At the BLYP level, perovskite ZrBaS3 [Pnma] shows an atomic volume of 26 A^3/atom. According to HSEsol, Sn3HgCs2S8 [P212121] has a lattice parameter along the a axis of 7.698 angstrom, a cell length b of 12.585 angstrom and a length of lattice vector c of 17.886 angstrom. When it is measured, a = 7.667, b = 12.341, c = 17.901 Å (293 K, diffraction, on the paper's own axes).